Simulation summary

| Crystal | Space group | Case | Functional | Remark | Result | experimental value |
|---|---|---|---|---|---|---|
| rhombohedral lithium hydride | R3m | - | r2SCAN | - | lattice constant a 2.788 Å; lattice constant c 14.62 Å; density 0.805 g/cm³; mean distance to the nearest neighbour 1.997 Å; shortest distance from Li to its first shell of neighbours 1.989 Å; longest distance from Li to its first shell of neighbours 2.077 Å | LiH (cubic, Fm-3m): density = 0.78 g/cm³ (298 K) |
| orthorhombic Na3Ba2CaP2Sb | Amm2 | - | AM05 | - | electron effective mass 0.35 m_e | - |
| rhombohedral La2ZnPdO6 | R-3 | - | DD-r2SCANH | - | calculated band gap 3.3 eV | - |
| Zr3NiCu2Al3 | P-62m | - | rMS-RPBEl | - | volume 16 Å³/atom | - |
| AgIn3P2Se2 | P-4m2 | - | r2SCAN | without LO-TO splitting | highest zone-center phonon 325 cm-1 | - |
| tetragonal ZrRh2Li | P4/mmm | [110], [001] shear strain component = +3.6% | SOGGA11 | - | density of states within about 0.2 eV of the Fermi level 0.479 states/eV per atom; mean Fermi velocity 4.821 10⁵ m/s; energy relative to the unstrained cell 3.725 meV/atom; shear stress 2.217 GPa | - |
| orthorhombic Pt2SeS | Fmmm | - | LDA | - | volume 19 Å³/atom | - |
| tetragonal mercurous iodide | I4/mmm | - | M06-SX | - | calculated band gap 2.9 eV | band gap = 2.37 eV (at 300 K, by optical absorption, on a single crystal) |